Computed values

compound  space group  system  lab value  functional  remark  result
(10-11)-oriented Ru3MoY2 surface  R-3m  -  -  DFT-r2SCAN  -  γ_surf 1.9 J m-2
In3GaO6  R-3  (11-23) surface  -  DFT-r2SCAN  -  γ_surf 1.3 J m-2
Rh6Au6Co7Ag7O26  R-3  -  -  r²SCAN+U  -  theoretical density 9.19 g/cc; decomposition energy (negative if stable) 23 meV atom⁻¹
lanthanum copper oxysulfide (LaCuOS)  P4/nmm  bands: hse06, direction: fastest, kelvin: 300, field: 100, length: 50  -  ensemble Monte Carlo (on r²SCAN's valleys corrected by HSE06)  -  maximum of the electron velocity–field curve 1.11 10⁷ cm/s; field E at which electron v_d reaches 90% of v_max 210 kV/cm; electron peak-velocity field 300 kV/cm; relative decrease in electron velocity between the peak-velocity field and twice that field 30 %; drift velocity of electrons in an electric field of 100 kV/cm 0.57 10⁷ cm/s; average energy per electron in an electric field of 100 kV/cm 0.048 eV
CaHf3B8  P6/mmm  -  -  DFT (LDA)  -  ΔE_f -0.9 eV per atom
(103)-oriented HgAsP surface  P4_12_12  -  -  DFT-r2SCAN  perhaps lowered by a distortion  γ_surf 0.4 J m-2
CaZn3O4  Pmn21  -  -  r²SCAN, an upper bound  -  potential well depth ΔE of the polar state 31.2 meV atom⁻¹; polarization switching barrier 31.2 meV atom⁻¹
(110)-oriented ScTe4 surface  P4/mcc  -  -  r²SCAN+rVV10  -  γ_surf 0.3 J m-2
Nb4As3Se  P-6m2  -  -  DFT-PBEsol  -  K_0 173 GPa
Ni3SiO6  R3  gap: HSE06, wavelength: 589, thickness: 500  -  an independent-particle absorption spectrum (r²SCAN+U, shifted to HSE06's gap)  -  calculated absorption onset offset E_onset − E_g 0.05 eV; refractive index n (λ = 589 nm) 3.18; birefringence at 589 nm 0.362
Re2Rb4O9  P1  start: r²SCAN  -  G₀W₀@r²SCAN  -  minimum direct G0W0 band gap (r2SCAN starting point) 5.29 eV; smallest vertical gap minus band gap by single-shot GW on r2SCAN orbitals 0.00 eV
HfSb2O4S  P4/mmm  -  -  r²SCAN+rVV10  -  theoretical density 7.79 g/cc; cohesive energy per atom 5.35 eV per atom
CoAlO3  R-3  -  -  r²SCAN+U+rVV10  -  theoretical density 5.24 g/cc; decomposition energy (negative if stable) 43 meV atom⁻¹
Sc4CaSe4I2  P-3m1  -  -  r²SCAN+rVV10  -  555 nm reflectivity contrast between light polarizations 32 points
MoW3Te2Se6  R3m  temperature: 600, bands: hse06, carriers: electrons, doping: 19  -  strained cells' levels (r²SCAN, without spin-orbit coupling)  -  deformation potential constant E_1 for electrons 1.3 eV
SnRh7Bi4AgSe11  R3  -  -  r²SCAN+rVV10  -  ΔE_f -0.5 eV per atom
SnAlPO6  P312  -  -  HSEsol  -  volume 9 A^3/atom
HfBi2Y2CaO4  Amm2  -  -  DFT-r2SCAN  -  ΔE_f -2.8 eV per atom
nitrosyl hexafluorophosphate ((NO)(PF6))  R3m  -  -  BSE on r²SCAN  -  linear dichroism at the O 1s absorption edge 15.84 Mb; BSE depth of the lowest-energy O K-edge XAS peak below the CBM 8.6 eV
RuTcTi2  Fm-3m  spin-orbit: if heavy  -  DFT-r2SCAN  -  electron-phonon-coupling-weighted log-average phonon energy 24.3 meV; λ × mean-squared phonon energy from r2SCAN (SOC correction included, if any) 215 meV²
manganese(II) aluminate (MnAl2O4)  P4_122  -  MnAl2O4 (Fd-3m): bulk modulus 200 GPa (single crystal, Brillouin scattering)  r²SCAN+U  -  K_0 210 GPa
open-framework Si (Si24)  Cmcm  -  -  TASK  -  calculated TASK band gap indirectness (E_dir − E_g) 0.09 eV
(11-20)-oriented MoAs2Te2 surface  R3m  -  -  r²SCAN+rVV10  -  γ_surf 0.8 J m-2
Sr2Fe2O5  Ima2  -  highest zone-centre phonon 660 cm⁻¹ (Raman)  harmonic phonons (r²SCAN, with PBEsol+U's Born charges)  -  r2SCAN-calculated lowest optical vibrational frequency at Γ (minus sign for imaginary modes) 100 cm^-1; r2SCAN maximum zone-center phonon frequency without the nonanalytic correction 676 cm^-1; lowest cell-doubling phonon frequency (r2SCAN, negative if imaginary) -53 cm^-1; most negative vibrational frequency with the r2SCAN meta-GGA (0 if all frequencies are real) -53 cm^-1; r²SCAN maximum phonon frequency ω_max 691 cm^-1